Calculated properties

[r2SCANh] rock-salt aluminium nitride, -1.2% equibiaxial strain in (001): calculated energy band gap = 6.24 eV; vs lab value: unstrained AlN (2H, P63mc): band gap = 6.2 eV (direct)
[r2SCAN+rVV10] monoclinic NbPtPd4 in No. 10: density of states within about 0.4 eV of the Fermi energy = 0.643 states/eV per atom
[PET-OMAD-S (machine-learned potential)] LiNbO3-type zinc tin trioxide: κ_l,avg (300 K) = 6.324 W/mK, 300 K lattice thermal conductivity (LTC) transverse to the c axis = 6.120 W/mK, lattice thermal conductivity in the c direction at 300 K = 6.732 W/mK, isotopically pure lattice thermal conductivity κ_pure at 300 K, averaged over x, y and z = 6.396 W/mK
[optPBE-vdW] trigonal Cs6OS2 in No. 164: elastic stiffness c44 = 4.99 GPa, maximum zone-centre vibrational frequency of the computational cell = 236.3 1/cm, ν_H = 0.329, v_L (polycrystal) = 2.515 km s⁻¹, S-wave velocity of the polycrystalline material = 1.269 km s⁻¹, Debye temperature from elastic constants = 126.6 K
[mBEEF] trigonal MoRuIrO6 in No. 156: atomic volume = 9.7 A^3/atom
[BEEF-vdW] rhombohedral Y2CBr2 in No. 166, applied [11-20]–[0001] shear of +3.6%: calculated smallest direct gap = 1.008 eV
[DFT-PBEsol] TaCoNi in Imma: atomic volume = 12.3 A^3/atom
[PET-MAD-S 1.6 (machine-learned potential)] monoclinic Ti2MoGeSi5 in No. 5: atomic volume = 13.9 A^3/atom
[DFT-PBEsol] tetragonal Al3PAs2 in No. 119, at 1 GPa: atomic volume = 21.8 A^3/atom
[optPBE-vdW] orthorhombic ordered InP0.25As0.25Sb0.5 in No. 25, +1% biaxial strain in (001), no Poisson relaxation (remark: without LO-TO splitting): highest Γ-point phonon frequency = 257 1/cm
[r2SCAN+D4] Sr3CaO4 in Pm-3m: maximum zone-centre vibrational frequency of the computational cell = 350.2 1/cm, mixing energy relative to SrO and CaO in the Fm-3m structure = 38.22 meV per atom
[rigid-ion Morse (force field)] K2NiF4-type dibarium stannate, under uniaxial strain of +2% in the [110] direction: atomic volume = 16.5 A^3/atom; vs lab value: unstrained Ba2SnO4 (I4/mmm): volume = 16.17 Å³/atom (diffraction)